ordered W0.5Mo0.5Te2 in C2/m, ultrathin sheet, 2-layer
functional: DFT-PBEsol
ionization potential (IP): 4.73 eV

ordered Sn0.5Ge0.5Te0.25Se1.75, ultrathin sheet
functional: DFT-HSE06
remark: doubtful
ionization potential (IP): 6.11 eV

pyrite-type OsSe2, (001) slab, 8.9-Å-thick slab
functional: DFT-PBE
ionization potential (IP): 4.72 eV

RbYS2 in R-3m, (11-20) slab, 6.1-Å-thick slab
functional: DFT-PBE
ionization potential (IP): 4.07 eV

rutile-type ZrO2, (100) slab, 12.3-Å-thick slab
functional: PW91
ionization potential (IP): 7.59 eV

4H-ZnS, (11-20) slab, 3.8-Å-thick slab
functional: HSE06@PBE
ionization potential (IP): 7.04 eV
lab value: ZnS (phase not stated): ionisation energy = 7.5 eV

SnPb3Te2Se2, ultrathin sheet
functional: DFT-PBE
remark: doubtful
ionization potential (IP): 4.12 eV

zinc-blende AlP in F-43m, (110) surface, 3.9 Å film
functional: HSEsol
ionization potential (IP): 6.58 eV

MgSiN2, (110) film, about 10 Å thick (on the ordered crystal's own axes), with Hg for the outermost Mg
functional: HSE06@PBE
ionization potential (IP): 6.46 eV

β-Ge3N4, (0001) slab, 6.2-Å-thick slab
functional: DFT-PBEsol
ionization potential (IP): 6.26 eV

ordered Cd0.5Zn0.5O in P3m1, (11-20) slab, 16.8-Å-thick slab
functional: DFT-r2SCAN
ionization potential (IP): 5.63 eV

antifluorite Rb2Se in Fm-3m, (110) slab, 17.2-Å-thick slab
functional: PBE0@PBE
ionization potential (IP): 4.42 eV

Janus PtSSe in P3m1, ultrathin sheet, 2-layer
functional: DFT (LDA)
remark: doubtful
ionization potential (IP): 5.87 eV

c-Si, (110) slab, 3.8 Å layer with hydrogen surface passivation
functional: DFT-PBEsol
ionization potential (IP): 5.09 eV

BeSnP2 in I-42d, (110) slab, 7.6-Å-thick slab
functional: HSE06@PBE
ionization potential (IP): 5.61 eV

ScNbC2 in R-3m, (10-10) slab, 3.7-Å-thick slab
functional: DFT-PBE
ionization potential (IP): 3.51 eV

ordered WS0.5Se1.5 in Pmn21, ultrathin sheet, 3-layer
functional: DFT (LDA)
remark: doubtful
ionization potential (IP): 5.41 eV

ordered Ga0.5Al0.5N in P3m1, (11-20) slab, 4.8-Å-thick slab
functional: HSE06@PBE
ionization potential (IP): 6.31 eV

ordered In0.5Ga0.5S in R3m, ultrathin sheet, 2-layer
functional: HSE06@PBE
remark: doubtful
ionization potential (IP): 6.79 eV

ordered BeCd0.5Zn0.5Te1.5Se0.5 in Cm, (010) slab, 6.2-Å-thick slab
functional: HSE06@PBE
ionization potential (IP): 5.97 eV

TiO2 in Pnma, (001) surface, 9.0 Å film
functional: DFT-r2SCAN
ionization potential (IP): 6.89 eV
lab value: TiO2 (P42/mnm): ionisation energy = 7.36 eV (single crystal, (001) face, photoelectron spectroscopy)

rock-salt CaS in Fm-3m, (001) slab, 11.3-Å-thick slab
functional: PW91
ionization potential (IP): 4.92 eV

ScSbSeTe2 in Cm, ultrathin sheet, 2-layer
functional: PBE+D3(BJ)
ionization potential (IP): 4.75 eV

wurtzite BeTe, (11-20) slab, 4.0-Å-thick slab
functional: DFT-HSE06
ionization potential (IP): 6.48 eV